DFT results

| crystal | space group | system | functional | remark | result | observed |
|---|---|---|---|---|---|---|
| TiAu2 | I4/mmm, tetragonal | - | rVV10 | - | spin moment of Ti 0.49 μB | - |
| Cu | - | - | SCAN | - | volume 11.3 Å³/atom | volume 11.83 Å³/atom (diffraction) |
| bromellite (BeO) | - | geometry optimized with r2SCAN | G₀W₀@r2SCAN | - | calculated band gap 11.18 eV | band gap 10.6 eV |
| Ba2B10O17 | P-1, triclinic | - | PBE+D3 | - | formation energy -2.61 eV/atom | - |
| LiBa4Ga5Se12 | P-42_1c, tetragonal | geometry optimized at the r²SCAN+rVV10 level | DD-r2SCANH with spin-orbit coupling | - | calculated least direct gap 3.35 eV | - |
| K2Ce(PO4)2 | I4_1/amd, tetragonal | - | r2SCAN+D4 | - | lattice constant a 6.845 Å; lattice constant c 17.663 Å | a = 7.032, c = 16.68 Å (diffraction) |
| ZrGeO4 | I4_1/a, tetragonal | - | r2SCAN+rVV10 | - | volume 10.4 Å³/atom | volume 10.41 Å³/atom (diffraction) |
| spinel HgIn2S4 | - | geometry optimized with r2SCAN | DD-RSH-CAM with spin-orbit coupling | - | calculated least direct gap 1.90 eV | smallest direct gap 1.75 eV (optical reflection) |
| NaCl | - | - | r2SCAN+D3 | - | TO phonon at Γ 185 cm⁻¹ | zone-centre TO phonon 164 cm⁻¹ (300 K, reststrahlen frequency) |
| Ag5IO6 | R-3c, rhombohedral | - | r2SCAN meta-GGA | - | formation energy -0.27 eV/atom | - |
| Cs2MgSn3Se8 | P2_12_12_1, orthorhombic | geometry optimized at the r²SCAN+rVV10 level | r2SCAN0 | - | calculated band gap 3.03 eV | band gap 1.92 eV (orthorhombic) |
| CsSbSe2 | P21/c | on the r2SCAN+rVV10 structure | HSE06 with spin-orbit coupling | - | calculated least direct gap 2.16 eV | - |
| Th3P4-type Nd3Te4 | - | - | r2SCAN+D4 | - | formation energy -1.70 eV/atom | - |
| tetragonal Na3SbS4 | P-421c | - | HSEsol | without LO-TO splitting | highest zone-center phonon frequency 406 cm-1 | - |
| Mn2ZnAs2 | P-3m1 | - | r2SCAN meta-GGA | - | net magnetic moment 1.72 μB/atom | - |
| cotunnite-type SrH2 | Pnma | - | rev-vdW-DF2 | - | volume 14.6 Å³/atom | volume 14.93 Å³/atom (293 K, diffraction) |